Simulation summary

A neutral Se vacancy (next to 1 Cd, 2 Mg and 1 Zn) in Mg2CdZnSe4 (Cm) (32-atom cell) was studied in HSE06, where its computed width of the largest electronic gap close to EF equals 1.922 eV and its computed energy of the lowest unoccupied state relative to the highest occupied state equals 1.922 eV.

A neutral vacant gallium site (site 2 of 5) in Ga₇AlSb₈ (Pmm2, no. 25) (32-atom supercell) was studied in HSE06, where its computed width of the largest electronic gap close to EF equals 0.559 eV and its computed energy of the lowest unoccupied state relative to the highest occupied state equals 0.000 eV.

Within r2SCAN, a neutral O interstitial in Ga6As5Sb (P3m1) (36-atom cell) is found to have a computed width of the largest electronic gap close to EF of 0.231 eV and a computed energy of the lowest unoccupied state relative to the highest occupied state of 0.231 eV.

Aluminum substituting for platinum in cooperite (PtS) (1 out of 16) was studied in HSE06, where its computed width of the largest electronic gap close to EF equals 0.844 eV and its computed energy of the lowest unoccupied state relative to the highest occupied state equals 0.000 eV. Experiment gives undoped PtS (tetragonal, B17, P42/mmc) an optical gap of 0.8 eV (polycrystal).

Ba8BO15 (Cm) was studied in mBEEF, where its computed width of the largest electronic gap close to EF equals 2.235 eV and its computed energy of the lowest unoccupied state relative to the highest occupied state equals 0.327 eV.

Within HSE06, lead substituting for tin (site 2 of 2) in SnGeO₄ (Pmmm, no. 47) (1 out of 6) is found to have a computed width of the largest electronic gap close to EF of 2.332 eV and a computed energy of the lowest unoccupied state relative to the highest occupied state of 2.332 eV.

Indium substituting for antimony (3-fold site) in Sb₂AsS₂ (C2/m, no. 12) (1 out of 12) was studied in HISS, where its computed width of the largest electronic gap close to EF equals 1.227 eV and its computed energy of the lowest unoccupied state relative to the highest occupied state equals 1.227 eV.

Within MVS, silicon substituting for carbon (site 1 of 2) in SrZnC₂N₄ (P2₁/m, no. 11) (1 out of 8) is found to have a computed width of the largest electronic gap close to EF of 2.611 eV and a computed energy of the lowest unoccupied state relative to the highest occupied state of 2.611 eV.

Nitrogen substituting for oxygen (site 6 of 8) in MgCd₂ZnO₄ (Cm, no. 8) (6.25% N-doped) was studied in r2SCANh, where its computed width of the largest electronic gap close to EF equals 1.547 eV, its computed energy of the lowest unoccupied state relative to the highest occupied state equals 1.547 eV, its total magnetization of the cell equals 1 μB and its maximum local spin moment equals 0.679 μB.

A neutral vacant nitrogen site in SnN₂ (Pa3̄, no. 205) (24-atom supercell) was studied in HSE06 (remark: doubtful: a missing or small moment may come from starting with too little spin, or none), where its computed width of the largest electronic gap close to EF equals 0.837 eV, its computed energy of the lowest unoccupied state relative to the highest occupied state equals 0.000 eV, its total magnetization of the cell equals 0.000 μB and its maximum local spin moment equals 0.000 μB.

Within DD-RSH-CAM, sodium substituting for lithium in LiPbBr₃ (P2₁/m, no. 11) (1 out of 6) is found to have a computed width of the largest electronic gap close to EF of 4.987 eV and a computed energy of the lowest unoccupied state relative to the highest occupied state of 4.987 eV.

Within HSEsol, a neutral interstitial fluorine atom in c-BN (54-atom supercell) (remark: doubtful: a hybrid seldom loses a moment, so this one has probably kept a false state from its start) is found to have a computed width of the largest electronic gap close to EF of 3.632 eV, a computed energy of the lowest unoccupied state relative to the highest occupied state of 0.000 eV, a total magnetization of the cell of 0.000 μB and a maximum local spin moment of 0.000 μB. In experiments on undoped BN (zincblende, F-43m), the band gap is 6.17 eV.

Sodium substituting for indium in wurtzite InP (P6₃mc, no. 186) (1 out of 18) was studied in revPBE0 (remark: doubtful: the k-mesh, or the interpolation on it, may be too coarse), where its computed width of the largest electronic gap close to EF equals 1.131 eV, its total magnetization of the cell equals 2 μB and its maximum local spin moment equals 0.187 μB. When InP (P63mc) is measured, the band gap is 1.42 eV (nanostructure, 300 K, photoluminescence).

A neutral cadmium self-interstitial in H₈CdCuO₄Cl₄ (P1̄, no. 2) (36-atom supercell) was studied in HSE06, where its computed width of the largest electronic gap close to EF equals 3.427 eV, its computed energy of the lowest unoccupied state relative to the highest occupied state equals 3.427 eV, its total magnetization of the cell equals 0.000 μB and its maximum local spin moment equals 0.000 μB.

Iron substituting for manganese in FrRbMnF₅ (Pmmm, no. 47) (1 out of 4) was studied in HSE06, where its computed width of the largest electronic gap close to EF equals 3.947 eV, its computed energy of the lowest unoccupied state relative to the highest occupied state equals 3.947 eV, its total magnetization of the cell equals 1 μB and its maximum local spin moment equals 4.238 μB.

As substituting for Se in a sheet of BeSe (3.12% As) was studied in HSE06, where its computed width of the largest electronic gap close to EF equals 3.526 eV and its computed energy of the lowest unoccupied state relative to the highest occupied state equals 0.000 eV.